Computed values

hafnium zirconium titanium silicide (HfZrTi2Si8) [Amm2, No. 38] was studied in DFT (PBEsol), where its density of states within about 0.4 eV of the Fermi level equals 0.270 states/eV per atom, its shear modulus (Hill average) equals 108.4 GPa, its Young's modulus (Hill average) equals 258.2 GPa, its Poisson's ratio (Hill average) equals 0.191, its longitudinal speed of sound in a polycrystal equals 7.221 km/s and its transverse speed of sound in a polycrystal equals 4.464 km/s. Within DFT (PBEsol), Sn2Si4C5Ge [Pm, No. 6] (ε_[100] = -1.2%, uniaxial) is found to have a density of states within about 0.4 eV of the Fermi level of 0.094 states/eV per atom, an energy relative to the unstrained cell of 1.134 meV/atom and a uniaxial stress, positive in tension of -2.197 GPa. hafnium titanium vanadium nitride (HfTi4V2N7) [R3m, No. 160] (-0.75% biaxial strain parallel to (0001)) was studied in DFT (PBEsol), where its density of states within about 0.4 eV of the Fermi level equals 0.490 states/eV per atom, its energy relative to the unstrained cell equals 1.744 meV/atom and its mean in-plane stress, positive in tension equals -4.013 GPa. aluminum antimonide (AlSb) [Immm, No. 71] was studied in DFT (PBE), where its density of states within about 0.4 eV of the Fermi level equals 0.361 states/eV per atom and its energy relative to the rocksalt structure equals 19.08 meV/atom. Within LDA (VWN), SnGeTe4 [Cmc21, No. 36] is found to have a density of states within about 0.4 eV of the Fermi level of 0.455 states/eV per atom. Within r2SCAN meta-GGA, tantalum tungsten molybdenum carbide (TaW2Mo2C5) [P-6m2, No. 187] is found to have a density of states within about 0.4 eV of the Fermi level of 0.283 states/eV per atom and an energy relative to the P3m1 order with 7% unlike pairs of 0.094 meV/atom. tungsten molybdenum oxide (WMoO6) [Pmma, No. 51] (Pmma configuration, 33% heteroatomic pairs) was studied in DFT (PBE) (remark: doubtful), where its density of states within about 0.4 eV of the Fermi level equals 0.046 states/eV per atom. Within DFT (PBEsol), titanium hafnium niobium oxide (TiHf2NbO8) [Pmmm, No. 47] (remark: doubtful) is found to have a density of states within about 0.4 eV of the Fermi level of 0.284 states/eV per atom and a spin polarisation near the Fermi level of 24.68 %. zirconium titanium silicide (Zr3Ti5Si8) [Pmm2, No. 25] (at p = 4 GPa) was studied in DFT-LDA, where its density of states within about 0.4 eV of the Fermi level equals 0.583 states/eV per atom. Within DFT (PBE), Cr4Mo4CN7 [P3m1, No. 156] (+2% equibiaxial strain in (0001), other strain components zero) (remark: doubtful) is found to have a density of states within about 0.4 eV of the Fermi level of 0.626 states/eV per atom, an energy relative to the unstrained cell of 16.80 meV/atom and a mean in-plane stress, positive in tension of 13.97 GPa. Within PBE+D3(BJ), Nb4S3Se5 [P3m1, No. 156] (+3% biaxial strain parallel to (0001)) (remark: doubtful: the average over energy may be far from the value at the Fermi level itself, and can even change the other way) is found to have a density of states within about 0.4 eV of the Fermi level of 0.739 states/eV per atom. Within DFT (PBE), Mn5Sn3 intermetallic [P63/mcm, No. 193] is found to have a density of states within about 0.4 eV of the Fermi level of 0.668 states/eV per atom, a spin polarisation near the Fermi level of -38.19 % and a largest spin moment on one atom of 3.287 μB. Fe2PtNi5 intermetallic [Pmm2, No. 25] was studied in DFT (PBEsol), where its density of states within about 0.4 eV of the Fermi level equals 0.907 states/eV per atom, its spin polarisation near the Fermi level equals -54.69 % and its largest spin moment on one atom equals 2.916 μB. WCo3 [Pmmm] (spins alternating (110) planes) was studied in DFT (PBEsol), where its density of states within about 0.4 eV of the Fermi level equals 1.324 states/eV per atom, its largest spin moment on one atom equals 0.910 μB and its energy relative to the ferromagnetic start equals 25.81 meV per Co atom. Within vdW-DF-C09, SbVTe4 [Pmn21, No. 31] (-1% biaxial strain parallel to (001)) is found to have a density of states within about 0.4 eV of the Fermi level of 0.715 states/eV per atom. NbTaCN [C2, No. 5] was studied in DFT (PBE), where its density of states within about 0.4 eV of the Fermi level equals 0.508 states/eV per atom and its energy relative to the Imm2 order equals -0.199 meV/atom. Ta6AsP5 [P-62m] (+2% uniaxial strain along [0001]) was studied in DFT (PBEsol), where its density of states within about 0.4 eV of the Fermi level equals 0.314 states/eV per atom, its energy relative to the unstrained cell equals 5.262 meV/atom and its uniaxial stress, positive in tension equals 5.743 GPa. TiTaNbAl9 intermetallic [Fmm2, No. 42] was studied in RPBE, where its density of states within about 0.4 eV of the Fermi level equals 0.273 states/eV per atom. VSiCSn [P3m1, No. 156] was studied in DFT-LDA, where its density of states within about 0.4 eV of the Fermi level equals 0.787 states/eV per atom, its spin polarisation near the Fermi level equals 14.56 % and its largest spin moment on one atom equals 1.575 μB. Experiment gives TiAu (orthorhombic Pmma) at ambient pressure an ordered moment of 0.15 μB (for Ti, neutron diffraction). TiAu intermetallic [Pmma, No. 51] (at p = 9 GPa) was studied in DFT (PBEsol), where its density of states within about 0.4 eV of the Fermi level equals 1.033 states/eV per atom, its spin polarisation near the Fermi level equals 4.85 % and its largest spin moment on one atom equals 0.262 μB. niobium vanadium oxide (NbVO4) [Pmn21, No. 31] was studied in DFT (PBEsol), where its density of states within about 0.4 eV of the Fermi level equals 0.445 states/eV per atom, its spin polarisation near the Fermi level equals 65.04 % and its largest spin moment on one atom equals 1.599 μB. Within r²SCAN+rVV10, Ru3RhCo2Al6 intermetallic [Cmmm, No. 65] (-0.8% biaxial strain parallel to (001)) is found to have a density of states within about 0.4 eV of the Fermi level of 0.507 states/eV per atom. Within DFT-LDA, HfTaN [Pm] is found to have a density of states within about 0.4 eV of the Fermi level of 0.376 states/eV per atom. Within DFT (PBEsol), tantalum vanadium nitride (TaVN2) [P-6, No. 174] (at p = 3 GPa) is found to have a density of states within about 0.4 eV of the Fermi level of 0.239 states/eV per atom.